Calculated properties

Calculations on CsSnI3 (space group Pnma) (on the r2SCAN+rVV10 structure) with CAM-B3LYP (remark: it relaxed far from the starting structure) yield a theoretical band gap of 3.31 eV.

In experiments on Ti2Sr3O7 (I4/mmm), the band gap is 3.14 eV (powder, UV-visible diffuse reflectance). With AM05, we obtain for Ruddlesden–Popper Ti2Sr3O7 a theoretical band gap of 1.91 eV.

Experimentally, NiI2 (R-3m) has a band gap of 1.8 eV (single crystal, 100 K, photoconductivity). Calculations on CdCl2-type nickel diiodide with r2SCANh yield a theoretical band gap of 2.24 eV.

Calculations on cristobalite-type boron orthophosphate (space group #82) (r2SCAN-optimized structure) with r2SCAN0 yield a theoretical band gap of 10.69 eV.

When Sn2Na3ClF6 (R-3c) is measured, the band gap is 3.88 eV (UV-vis-NIR diffuse reflectance). Calculations on Sn2Na3ClF6 (space group #167) (r2SCAN-optimized structure) with G₀W₀@r2SCAN yield a theoretical band gap of 5.78 eV.

Experimentally, CrSb2 (Pnnm) has a band gap of 0.16 eV (300 to 550 K, thermal gap, resistivity versus temperature). Calculations on CrSb2 (space group Pnnm) with r2SCAN0 yield a theoretical band gap of 0.00 eV.

Calculations on chalcopyrite manganese germanium phosphide with PBE+U yield a theoretical band gap of 1.47 eV.

In experiments on SnBa2CsS4Cl (α, monoclinic), the band gap is 2.6 eV. Calculations on SnBa2CsS4Cl (space group #14) (structure relaxed with r2SCAN+rVV10) with LC-ωPBE yield a theoretical band gap of 8.86 eV.

Experiment gives BiTaO4 (phase not stated) a band gap of 2.7 eV. Calculations on BiTaO4 (space group Pnna) with PBE0 yield a theoretical band gap of 5.28 eV.

With G₀W₀@r2SCAN, plus r2SCAN's shift by spin-orbit coupling, we obtain for InNaSe2 (space group #166) (r2SCAN-optimized structure) a theoretical band gap of 2.24 eV.

Experimentally, SnO2 (P42/mnm) has a band gap of 3.7 eV (rutile, 0 K). Calculations on rutile stannic oxide with HSE yield a theoretical band gap of 2.93 eV.

Calculations on Li2TiGeO5 (space group P4/nmm) (on the r2SCAN structure) with G₀W₀@r2SCAN yield a theoretical band gap of 6.52 eV.